{"formula": "ZnCo2Ge", "sg": "Fm-3m", "xc": "DFT (r2SCAN)", "magnetic moment per atom [μB per atom]": 0.23}
{"formula": "Ge2SiN4", "sg": "P21/m", "case": "(001)-plane biaxial strain: -1.5%", "xc": "DFT-PBE", "atomic volume [Å^3/atom]": 11.7}
{"formula": "MnTa4S8", "sg": "P63/mmc", "xc": "DFT-PBEsol", "remark": "not the ground state", "unit-cell parameter a [Å]": 6.584, "c-axis lattice parameter [Å]": 11.93, "calculated density [g cm⁻³]": 7.678, "mean nearest-neighbor separation [Å]": 2.417, "shortest center-to-vertex distance in the S coordination polyhedron [Å]": 2.395, "maximum first-shell bond length around sulfur [Å]": 2.473}
{"formula": "Pt", "sg": "Fm-3m", "xc": "DFT (LDA)", "atomic volume [Å^3/atom]": 14.8, "observed": "volume 15.08 Å³/atom (diffraction)"}
{"formula": "Mn2CaP2", "sg": "P-3m1", "case": "without spin polarization", "xc": "DFT-PBEsol", "density of states N(E) averaged over approximately EF ± 0.4 eV [states/eV per atom]": 1.123, "total energy relative to the ferromagnetically initialized calculation [meV per Mn atom]": 95.67}
{"formula": "NiHfSi2", "sg": "Pmn21", "case": "+1.5% uniaxial deformation along [100], cell otherwise fixed", "xc": "DFT-PBE", "mean nearest-neighbor separation [Å]": 2.478, "shortest center-to-vertex distance in the Ni coordination polyhedron [Å]": 2.393, "maximum first-shell bond length around nickel [Å]": 2.595}
{"formula": "AlBNAs", "sg": "P-6m2", "xc": "r2SCAN+D3(BJ)+SOC", "remark": "without LO-TO splitting", "highest-frequency Γ mode without LO–TO splitting [cm-1]": 973}
{"formula": "C15 ZrZn2", "sg": "Fd-3m", "case": "at 7.5 GPa", "xc": "DFT-PBEsol", "unit-cell parameter a [Å]": 7.150, "calculated density [g cm⁻³]": 8.067, "mean nearest-neighbor separation [Å]": 2.673, "shortest center-to-vertex distance in the Zr coordination polyhedron [Å]": 2.964, "maximum first-shell bond length around zirconium [Å]": 3.096, "ΔV/V0 [%]": -5.499, "observed": "ZrZn2 (C15 Cu2Mg type, Fd-3m) at ambient pressure: a = 7.396 Å; ZrZn2 (cubic, Fd-3m) at ambient pressure: density 7.16 g/cm³"}
{"formula": "Sn4C3Ge", "sg": "P-4m2", "xc": "PBE+D3(BJ)", "B0 [GPa]": 93}
{"formula": "Sn2PbZnO6", "sg": "Cm", "xc": "PBE+D3(BJ)", "remark": "doubtful: it includes the strain energy of another functional's geometry", "E_form [eV/atom]": -1.47}
{"formula": "Ge7C", "sg": "Amm2", "xc": "GFN1-xTB (tight binding)", "density of states N(E) averaged over approximately EF ± 0.2 eV [states/eV per atom]": 0.149}
{"formula": "Mg4Sb2O", "sg": "I4/mmm", "xc": "LAK", "remark": "doubtful: it includes the strain energy of another functional's geometry", "E_form [eV/atom]": -0.99}
{"formula": "hcp Ag", "case": "(0001)-plane biaxial strain: +3%", "xc": "DFT (r2SCAN)", "atomic volume [Å^3/atom]": 18.0, "observed": "unstrained Ag (P63/mmc): volume 17.81 Å³/atom (diffraction)"}
{"formula": "beta-NaS", "case": "ε_biax = +3% in the (0001) plane, all other strains zero", "xc": "GLLB-SC", "CBM effective mass [mₑ]": 0.65}
{"formula": "Y2CsCAs", "sg": "P4mm", "case": "(001)-plane biaxial strain: +1%", "xc": "DFT-PBE", "perpendicular strain ε⊥ along the (001) normal [%]": -0.599}
{"formula": "ordered WS0.25Se1.75", "sg": "Pm", "case": "ε_biax = +1% in the (001) plane, all other strains zero", "xc": "GFN1-xTB (tight binding)", "harmonic mean of the directional hole effective masses [mₑ]": 0.739, "E_strain [meV per atom]": 2.391, "half-trace of the in-plane stress tensor (compression negative) [GPa]": 2.015}
{"formula": "RuTiSr2O6", "sg": "P4/mmm", "xc": "DFT (r2SCAN)", "remark": "doubtful", "DOS spin polarization near EF [%]": -84.00, "highest spin moment of any atom [μB]": 1.433}
{"formula": "Si3As4", "sg": "P63/m", "xc": "DFT-PBE", "E_form [eV/atom]": 0.21}
{"formula": "rutile SnO2", "sg": "P42/mnm", "xc": "WC", "CBM effective mass [mₑ]": 0.18, "observed": "electron mass 0.3 m_e (density-of-states)"}
{"formula": "Pd2BaPAs", "sg": "P4mm", "xc": "SevenNet-l3i5 (machine-learned potential)", "C44 [GPa]": 16.53}
{"formula": "CuPt-ordered InAs0.5Sb0.5", "sg": "R3m", "case": "(11-20)-plane biaxial strain: +1.6%", "xc": "DFT (LDA)", "atomic volume [Å^3/atom]": 31.5}
{"formula": "PdLi2O2", "sg": "Immm", "case": "(100)-plane biaxial strain: +1%", "xc": "r2SCAN+D3(BJ)", "direction-averaged optical dielectric constant": 4.856}
{"formula": "cubic CaZrO3", "sg": "Pm-3m", "case": "at 1.5 GPa", "xc": "PBE0@PBE", "calculated Eg [eV]": 5.96}
{"formula": "SiC", "sg": "R-3m", "xc": "DFT (LDA)", "B0 [GPa]": 205, "observed": "SiC (cubic, F-43m): bulk modulus 225 GPa"}